First-principles data

EAM (force field) run on CsCl-type MoTa finished: volume = 16.7 Å³/atom
DFT-PBEsol run on TaTiO4 (Cmmm) finished: volume = 11.1 Å³/atom
DFT-PBE run on LaSi2TaO8 (No. 119), at 2.5 gigapascals finished: volume = 11.9 Å³/atom
MACE-MPA-0 (machine-learned potential) run on Pd (I4/mmm) finished: volume = 15.8 Å³/atom [measured: Pd (Fm-3m): volume 14.75 Å³/atom (diffraction)]
GFN1-xTB (tight binding) run on GeCSi6 (No. 6), (001) plane strained biaxially by -3% finished: volume = 18.6 Å³/atom
SevenNet-0 (machine-learned potential) run on ZnSnN2 (R3m), +2.25% biaxial strain in the (11-20) plane finished: volume = 14.5 Å³/atom
DFT-PBE run on MgPd2In (Fm-3m) finished: volume = 17.1 Å³/atom
PET-OMat-S (machine-learned potential) run on RhIr (No. 123) finished: volume = 14.3 Å³/atom
SevenNet-l3i5 (machine-learned potential) run on ScLaBiFeO6 (R3), +1.5% uniaxial strain along [0001] (remark: not the ground state) finished: volume = 13.4 Å³/atom
optB88-vdW run on hcp Ru (No. 194), (0001) plane strained biaxially by -0.5% finished: volume = 13.9 Å³/atom [measured: unstrained Ru (P63/mmc): volume 13.57 Å³/atom (diffraction)]
PET-MAD-S 1.6+D3(BJ) (machine-learned potential) run on In6SbAs5 (No. 156), -2% strain applied along the [0001] axis finished: volume = 28.7 Å³/atom
DFT-PBEsol run on half-Heusler SnAuMg, at 4.5 gigapascals finished: volume = 20.9 Å³/atom [measured: SnAuMg (F-43m) at ambient pressure: volume 21.95 Å³/atom (diffraction)]
PBE+D3(BJ) run on Sr2CuO2Br2 (I4/mmm), -2.4% biaxial strain in the (100) plane finished: volume = 18.9 Å³/atom [measured: unstrained Sr2CuO2Br2 (I4/mmm): volume 19.50 Å³/atom (diffraction)]
DFT-r2SCAN run on GeS (No. 216), at 2 gigapascals finished: volume = 26.5 Å³/atom [measured: GeS (Pnma) at ambient pressure: volume 20.48 Å³/atom (diffraction)]
DFT-PBEsol run on Zn3CdS2Se2 (No. 160), (11-20) plane strained biaxially by -1.2% finished: volume = 21.8 Å³/atom
PBE+D3 run on wurtzite InAs (P63mc) finished: volume = 28.7 Å³/atom [measured: InAs (F-43m): volume 27.79 Å³/atom (diffraction)]
DFT-PBEsol run on Nb2TaHfN4 (No. 10), at 10 gigapascals finished: volume = 10.4 Å³/atom
EAM (force field) run on MoW2Ta (No. 10), -2% strain applied along the [010] axis finished: volume = 16.2 Å³/atom
PET-MAD-S 1.6 (machine-learned potential) run on Ga3In2As5 (No. 160), (0001) plane strained biaxially by +1% finished: volume = 25.4 Å³/atom
DFT-PBEsol run on AlAuTe2 (No. 156), (0001) plane strained biaxially by -2.4% finished: volume = 29.4 Å³/atom
vdW-DF run on In2AsBi (No. 115) finished: volume = 30.1 Å³/atom
MACE-MPA-0 (machine-learned potential) run on AgCo (No. 166), +1.5% strain applied along the [0001] axis finished: volume = 14.8 Å³/atom
DFT-PBEsol run on Sn2SSe (P4/nmm) finished: volume = 24.8 Å³/atom
PET-OMat-S+D3(BJ) (machine-learned potential) run on Mo4SSe7 (No. 156), (0001) plane strained biaxially by -0.5% finished: volume = 19.3 Å³/atom
PBE+D3(BJ) run on AlInMgO4 (No. 160) finished: volume = 11.3 Å³/atom
DFT-PBEsol run on Ti4CN3 (R-3m), +3% biaxial strain in the (0001) plane finished: volume = 9.8 Å³/atom
rev-vdW-DF2 run on PbSi4C3Ge2 (No. 160), at 2 gigapascals finished: volume = 15.0 Å³/atom
SevenNet-l3i5 (machine-learned potential) run on Ni2CoSi (No. 225) finished: volume = 10.5 Å³/atom
optB88-vdW run on KSb2 (No. 227) finished: volume = 33.8 Å³/atom
DFT-PBE run on In2Ga2AlSb5 (R3m), +1.5% biaxial strain in the (0001) plane finished: volume = 33.3 Å³/atom
DFT (LDA) run on rutile ZnF2 (No. 136), -1.5% strain applied along the [001] axis finished: volume = 11.2 Å³/atom [measured: unstrained ZnF2 (P42/mnm): volume 11.56 Å³/atom (diffraction)]
r2SCAN+D3(BJ)-ATM run on Ga2InN3 (No. 186) finished: volume = 12.6 Å³/atom